Within DFT (r2SCAN), ScFeC2 (scandium iron carbide) (No. 38) ((001) biaxial strain, ε = +0.8%) is found to have a net magnetization of 0.4 Bohr magnetons per atom. CsCr5Se8 (C2/m) was studied in hybrid DFT (HSE06), where its net magnetization equals 1.1 Bohr magnetons per atom. NbV2Pb6 intermetallic (No. 21) was studied in SOGGA, where its net magnetization equals 0.4 Bohr magnetons per atom. VO (vanadium monoxide) (No. 189) (at the lattice parameters of TiO) was studied in TASK (remark: doubtful), where its net magnetization equals 0.3 Bohr magnetons per atom. Fe5Cd intermetallic (No. 65) (at the lattice parameters of Fe5Zn) was studied in vdW-DF-cx, where its net magnetization equals 1.8 Bohr magnetons per atom. Within DFT (r2SCAN), CaMnCl4 (calcium manganese chloride) (No. 10) is found to have a net magnetization of 0.8 Bohr magnetons per atom. FeRhPdMn (I-4m2) (at 3 GPa) was studied in DFT (r2SCAN) (remark: doubtful: it relaxed to a cell whose proportions differ from the given one's by over 8%), where its net magnetization equals 0.1 Bohr magnetons per atom. Within PBEsol+SOC, UNi2Al3 intermetallic (No. 191) (remark: not the ground state; doubtful) is found to have a net magnetization of 0.2 Bohr magnetons per atom. Within hybrid DFT (HSE06), MnFe3 intermetallic (No. 123) is found to have a net magnetization of 2.9 Bohr magnetons per atom. Within WC, MnNiGa4 intermetallic (No. 123) is found to have a net magnetization of 0.4 Bohr magnetons per atom. Within hybrid DFT (HSE06), CrRhAs (P-62m) (spins up-up-down) is found to have a net magnetization of 0.4 Bohr magnetons per atom. Within rev-vdW-DF2, UFe4Si4 (uranium iron silicide) (No. 87) ((001) biaxial strain, ε = +3.6%) (remark: not the ground state) is found to have a net magnetization of 0.3 Bohr magnetons per atom. TiMnIr6 (P-6m2) was studied in DFT (r2SCAN), where its net magnetization equals 0.3 Bohr magnetons per atom. Within DFT (r2SCAN), a sheet of CrOCl (+1% uniaxial strain in its plane, at right angles to a shortest lattice vector, other dimensions held) is found to have a net magnetization of 1.0 Bohr magnetons per atom. Within DFT (PBEsol), Fe2Au3Ge (iron gold germanide) (No. 194) (at the lattice parameters of Fe2Cu3Ge) is found to have a net magnetization of 0.8 Bohr magnetons per atom. Within MS-B86bl, fcc iron (No. 225) is found to have a net magnetization of 2.7 Bohr magnetons per atom. In experiments on Fe (fcc, Fm-3m), the saturation moment per atom is 2.5 μB (film, metastable fcc, epitaxial, high-spin, lattice constant 3.65 A). Within DFT (PBEsol), tetrataenite (FeNi) (under 8 GPa pressure) is found to have a net magnetization of 1.5 Bohr magnetons per atom. Experiment gives Fe0.5Ni0.5 (alloy, Fm-3m) at ambient pressure a saturation moment per atom of 1.69 μB (experimental value quoted from Swartzendruber et al.). Within DFT (LDA), RuF2Br2 (No. 65) (remark: not the ground state) is found to have a net magnetization of 0.4 Bohr magnetons per atom. full-Heusler MnRh2Si was studied in DFT (PBEsol), where its net magnetization equals 1.2 Bohr magnetons per atom. hexagonal tricobalt nitride ((11-20) biaxial strain, ε = -0.5%) was studied in DFT (r2SCAN), where its net magnetization equals 0.9 Bohr magnetons per atom. Within DFT (LDA), FeGaO3 (gallium ferrite) (No. 194) (all spins aligned parallel) is found to have a net magnetization of 1.0 Bohr magnetons per atom. Measurements on FeGaO3 (orthorhombic Pc2_1n, Pna21) find a saturation moment per atom of 0.09 μB (ceramic, 5 K, vibrating sample magnetometry). Within DFT (PBEsol), Fe5Co3NiPd intermetallic (No. 8) (uniaxial [010] strain of +0.75%) is found to have a net magnetization of 2.0 Bohr magnetons per atom. Co3Mn intermetallic (No. 187) was studied in r2SCAN+rVV10, where its net magnetization equals 2.2 Bohr magnetons per atom. As measured, Co0.75Mn0.25 (alloy, Fm-3m) has a saturation moment per atom of 0.5 μB (magnetisation). Within BEEF-vdW, Co7Ge (Fm-3m) is found to have a net magnetization of 1.3 Bohr magnetons per atom.